First-principles data

Within MACE-MPA-0 (machine-learned potential), TlCl [Fm-3m] is found to have an atomic volume of 35.0 Å³ per atom. When TlCl (Pm-3m) is measured, the volume is 29.68 Å³/atom (diffraction). Within PW91+SOC, Sr [Im3̄m] is found to have a density of states within about 0.2 eV of the Fermi energy of 1.120 states/eV per atom and an average v_F of 2.853 10⁵ m/s. MgCrO₄ [Cmcm] (ε_[001] = +1%, uniaxial) was studied in GGA-PBEsol, where its atomic volume equals 12.2 Å³ per atom. In experiments on unstrained MgCrO4 (Cmcm), the volume is 11.78 Å³/atom (diffraction). Within PET-OMat-S (machine-learned potential), ordered GaSb₀.₅As₀.₅ [P4̄m2] is found to have an atomic volume of 26.8 Å³ per atom. WN [P6₃mc] (at 8 gigapascals) was studied in GGA-PBEsol, where its density of states within about 0.2 eV of the Fermi energy equals 0.646 states/eV per atom and its average v_F equals 4.143 10⁵ m/s. Within PBE+D3(BJ), ordered VS₁.₅Se₀.₅ [P6̄m2] (-1.5% isotropic strain within the (0001) plane) is found to have an atomic volume of 16.8 Å³ per atom. Within LAK, ordered Sc₀.₅In₀.₅N [P3m1] is found to have an electron effective mass of 0.23 m_e. Within GGA-PBE, SrCaHf2O6 [I-42m] is found to have a m_h* (harmonic average over directions) of 1.082 m_e. Within rev-vdW-DF2, SiO₂ [Cc] (ε_[010] = -3.6%, uniaxial) (remark: doubtful) is found to have a m_h* (harmonic average over directions) of 2.743 m_e. Within LDA, ordered Ga₀.₅Al₀.₅P [P3m1] is found to have an incompressibility of 87 GPa. GaAlNP [R3m] (at 10 GPa) was studied in r2SCAN+D4, where its atomic volume equals 14.0 Å³ per atom. Within GGA-PBE, a sheet of SnSb2Te4 (+2.4% biaxial strain in its plane) is found to have an ionization potential of 5.10 eV.